Simulation summary

PET-OMat-S (machine-learned potential) predicts that Ba₂InTe₄ [P2₁/m, no. 11] has a bulk elastic modulus of 23 GPa.
EAM (force field) predicts that Ta5W4Pt [P4/mmm] has a bulk elastic modulus of 228 GPa.
Stillinger-Weber (force field) predicts that Cd₄HgS₃Te₂ [Cm, no. 8] has a bulk elastic modulus of 52 GPa.
MACE-MPA-0 (machine-learned potential) gives HfS₂ [Fd-3m, no. 227] a bulk elastic modulus of 47 GPa. When HfS2 (P-3m1) is measured, the bulk modulus is 31.9 GPa.
PET-MAD-S 1.6 (machine-learned potential) predicts that In₂Ga₃P₃S₃ [Pmm2, no. 25] has a bulk elastic modulus of 48 GPa.
GGA-PBEsol predicts that Pt₂Pd₃Zn₂ [C2/m, no. 12] has a bulk elastic modulus of 202 GPa.
PET-OMat-S (machine-learned potential) gives Ti₃Nb₂C₄ [C2/m, no. 12] a bulk elastic modulus of 206 GPa.
r²SCAN predicts that Hf₂ZrRu₃Co₃Al₃ [Imm2, no. 44] has a bulk elastic modulus of 200 GPa.
GGA-PBEsol predicts that SrCaYAgSe₄ [P2/m, no. 10] has a bulk elastic modulus of 58 GPa.
GGA-PBEsol gives Bi3Te2Se2 [C2/m] a bulk elastic modulus of 31 GPa.
GGA-PBEsol predicts that RuAgF₆ [P-31c, no. 163] has a bulk elastic modulus of 12 GPa.
GGA-PBEsol predicts that t-LaVO₄ has a bulk elastic modulus of 115 GPa. Measurements on LaVO4 (I41/amd) find a bulk modulus of 93 GPa (nanostructure, high-pressure XRD).
MACE-MPA-0+D3(BJ) (machine-learned potential) gives HfZr₃S₆Se₂ [Cm, no. 8] a bulk elastic modulus of 40 GPa.
PET-OMat-S (machine-learned potential) predicts that InGaAl₂B₂As₆ [Pm, no. 6] has a bulk elastic modulus of 72 GPa.
GGA-PBEsol predicts that MgBiS2Br [C2/m] has a bulk elastic modulus of 44 GPa.
EAM (force field) gives Co₂Cu₂Al [R-3m, no. 166] a bulk elastic modulus of 108 GPa.
r²SCAN gives Co2PdNi [P-6m2] a bulk elastic modulus of 211 GPa.
PET-OMAD-S (machine-learned potential) gives Zr2NbIn [P4/mmm] a bulk elastic modulus of 102 GPa.
SevenNet-0 (machine-learned potential) gives Ba₈SrCa₃N₄Bi₄ [I4/mmm, no. 139] a bulk elastic modulus of 41 GPa.
rVV10 predicts that Sr₂TeBr₂ [R-3m, no. 166] has a bulk elastic modulus of 21 GPa.
SevenNet-l3i5 (machine-learned potential) predicts that Hf₂ZrO [Pnna, no. 52] has a bulk elastic modulus of 126 GPa.
MACE-MPA-0+D3(BJ) (machine-learned potential) predicts that Ba₂Zr₃O₈ [C2/m, no. 12] has a bulk elastic modulus of 101 GPa.
GGA-PBEsol gives ScTi2Ru3 [P4/mmm] a bulk elastic modulus of 203 GPa.
GGA-PBEsol gives Ba2TiS3Se [Immm] a bulk elastic modulus of 60 GPa.